Calculated properties

yttrium sesquioxide (Y2O3) [P2_1/m], biaxially strained by -0.75% in the (010) plane | DFT-PBEsol | theoretical band gap: 2.74 eV; vs lab value: unstrained Y2O3 (Ia-3): band gap 5.6 eV (approximate)
SnCd2GeO6 [R3] | HSE06@PBE | theoretical band gap: 2.50 eV
TiW3Si5 [Cm] | DFT-r2SCAN | theoretical band gap: 0.00 eV
NbBi2LiO6 [Pm], biaxially strained by +1% in the (010) plane | DFT-PBEsol | theoretical band gap: 2.48 eV
L12 ZnPt3 | DFT-r2SCAN | theoretical band gap: 0.00 eV
titanium(IV) oxide (TiO2) [P6_422], under biaxial strain of -3% in the (0001) plane, other dimensions fixed | MS2 | theoretical band gap: 4.02 eV; vs lab value: unstrained TiO2 (tetragonal): band gap 3.1 eV
Ir2PtRuSi4 [Pm] | DFT-r2SCAN | theoretical band gap: 0.00 eV
FeCrO3 [R32] | DFT-PBEsol | theoretical band gap: 0.32 eV; vs lab value: FeCrO3 (alloy, R-3c): band gap 1.67 eV (diffuse reflectance at room temperature)
AlGaIr4Be2 [R-3m], biaxially strained by +0.8% in the (0001) plane | DFT-PBEsol | theoretical band gap: 0.00 eV
In2Ge2O7 [Fd-3m] | HSE06@PBE | theoretical band gap: 3.00 eV; vs lab value: In2Ge2O7 (C2/m): band gap 4.43 eV
Al2PtCo [P4/mmm], under biaxial strain of +2% in the (001) plane, other dimensions fixed | DFT-r2SCAN | theoretical band gap: 0.00 eV
Al2Se2ClBr [Pmm2] | PBEsol+D3(BJ) | theoretical band gap: 1.06 eV
GaBP2 [P3m1], biaxially strained by +1.6% in the (0001) plane | HSE06@PBE | theoretical band gap: 1.19 eV
Cd2AsI, nanosheet, in the Cd2AsBr lattice | DFT-HSE06 | theoretical band gap: 0.98 eV
Mg2SSe [P4/mmm], uniaxial ε_[110] = +1.5%, ε_⊥ = 0 | DFT (LDA) | theoretical band gap: 1.95 eV
GaY3P4 [Pm-3m], in the Y3InP4 lattice | MS2 | theoretical band gap: 0.00 eV